Within RPBE, D03 Ni₃Sb (compare: mixture) is found to have a RPBE band gap of 0.00 eV. Experimentally, BiTeCl (P63mc) has a band gap of 0.7 eV (polar hexagonal layered, optical spectroscopy). BiTeCl (P63mc) was studied in r²SCAN+D4, where its computed E_gap equals 1.6 eV. Within r²SCAN+rVV10, PtCu2Au7AlO2 (R3m) is found to have a ρ of 15.62 g/cm³, a cohesive energy of the solid of 4.59 eV/atom and a N(EF) of 0.24 per eV per atom. θ-CuGa2 (P4/mmm) was studied in r2SCAN meta-GGA, where its net spin moment equals 0.0 μ_B/atom. LiScZn4 (Pmmm) was studied in r²SCAN+rVV10, where its ρ equals 5.45 g/cm³, its energy relative to the most stable decomposition products equals 53 meV atom⁻¹, its cohesive energy of the solid equals 2.35 eV/atom and its N(EF) equals 0.32 per eV per atom. ThIrSn (P-62m) was studied in DFT (PBEsol), where its lowest principal resistivity ρ_min at 300 K (phonon scattering only) equals 22.73 μΩ·cm, its maximum-to-minimum directional resistivity ratio equals 2.44, its phonon-limited electrical resistivity at 77 K from the Ziman formula equals 7.97 μΩ·cm, its temperature coefficient of the phonon-limited resistivity at 300 K equals 0.34 % per K, its electron momentum relaxation time at 300 K (Drude model) equals 24.3 fs and its unscreened plasma energy ħω_p calculated with the PBEsol functional equals 2.32 eV. Bi₂Ba₂K₃H (I-4m2) was studied in r2SCAN meta-GGA, where its E_form equals -0.7 eV/atom. Within DFT (PBEsol), Au₄LiNa (F-43m) is found to have a lowest principal resistivity ρ_min at 300 K (phonon scattering only) of 11.23 μΩ·cm, a maximum-to-minimum directional resistivity ratio of 1.00, a phonon-limited electrical resistivity at 77 K from the Ziman formula of 2.46 μΩ·cm, a temperature coefficient of the phonon-limited resistivity at 300 K of 0.34 % per K, an electron momentum relaxation time at 300 K (Drude model) of 13.1 fs and an unscreened plasma energy ħω_p calculated with the PBEsol functional of 5.76 eV. Within HSE06 hybrid DFT, Mg2Te3O8 (C2/c) is found to have an E_form of -1.6 eV/atom. SnRh₂Lu (Fm-3m) was studied in r2SCAN meta-GGA, where its ρ equals 11.86 g/cm³, its cohesive energy of the solid equals 5.45 eV/atom and its N(EF) equals 0.474 per eV per atom. SnZrHfSrO₆ (R3) was studied in r²SCAN+rVV10, where its computed Eg^dir equals 3.79 eV. Within r2SCAN meta-GGA, LaHg2Si2 (I4/mmm) is found to have a ρ of 8.67 g/cm³, an energy relative to the most stable decomposition products of 313 meV atom⁻¹ and a N(EF) of 0.39 per eV per atom. Sr7Ge2Te2S7 (Pmn21) was studied in HSE06 hybrid DFT, where its computed Eg^dir equals 1.22 eV. Ge₄Si (I4₁/a) was studied in r²SCAN+rVV10, averaged at 300 K, where its mean hole effective mass mh* equals 0.24 mₑ. In₄PtSr (Cmcm) was studied in r2SCAN meta-GGA, where its cell volume per atom equals 25 Å^3/atom. half-Heusler PdYSb (F-43m) was studied in r²SCAN, at 300 K with vibrations, where its V(300 K) from r2SCAN with phonon contributions equals 23.93 Å^3/atom. Within HSE06 hybrid DFT, Be₂CuBTe₄ (I-4) is found to have a computed Eg^dir of 1.97 eV. KMo2SbO8 (P-1) was studied in r2SCAN meta-GGA, where its me* equals 6.21 mₑ. NiMgTbH₄ (P2₁3) was studied in r2SCAN meta-GGA, where its E_form equals -0.4 eV/atom. InF (Cmcm) was studied in r²SCAN+rVV10, where its cell volume per atom equals 21 Å^3/atom. Within a calculation of effective masses (r²SCAN on HSE06's structure, without spin-orbit coupling), CuLaSrS₃ (Pnma) is found to have a depth of the highest opposite-spin valence state below the valence band maximum of 0.00 eV and a larger of mean me* and mean mh* at the r²SCAN level of 1.11 mₑ. PdLiSb (Cmcm) was studied in phonons alone in PBEsol, at 300 K, where its electron λ_mfp(300 K) equals 11.6 nm. In experiments on DyTl (Pm-3m), the volume is 26.22 Å³/atom (diffraction). DyTl (Pm-3m) was studied in PBEsol, at 300 K with vibrations, where its mean atomic volume at T = 300 K from the PBEsol functional with lattice vibrations equals 26.23 Å^3/atom. Within r²SCAN+rVV10, corundum-type Ti₂O₃ is found to have a photon-energy span of the hyperbolic band of 0.49 eV, a CIELAB chroma C*ab of 21, a CIELAB lightness of 82, a colour coordinate a* of -12, a color coordinate b* of 18 and a fraction of incident solar radiation absorbed by a flat surface of 47 %. Nb₂O₂IBr₃ (P1) was studied in an independent-particle absorption spectrum (r²SCAN+D4, shifted to HSE06's gap), where its ion-clamped dielectric constant within the independent-particle approximation (IPA) equals 5.70 and its computed optical absorption edge minus bandgap equals 0.38 eV. KCu2TaS4 (P2) was studied in r²SCAN+rVV10, where its net spin moment equals 0.0 μ_B/atom. BiCaTe₂ (R-3m) was studied in r2SCAN meta-GGA, where its net spin moment equals 0.0 μ_B/atom. Within r²SCAN+rVV10, averaged at 300 K, BaCS3 (R3m) is found to have a mean hole effective mass mh* of 0.72 mₑ. Within r²SCAN, of the electrons alone, at long wavelengths, defect chalcopyrite Ga₂HgTe₄ is found to have an optical anisotropy Δn of 0.035 and a n of 3.167. Within r²SCAN+rVV10, TiPdBa₂O₆ (Fm-3m) is found to have a cell volume per atom of 13 Å^3/atom. Within r²SCAN+U, Co₂NiTeO₆ (R3) is found to have a cell volume per atom of 11 Å^3/atom. As measured, Ga2Zr (Cmmm) has a volume of 17.69 Å³/atom (diffraction). Within r2SCAN meta-GGA, Ga₂Zr (Fd-3m) is found to have a cell volume per atom of 17 Å^3/atom.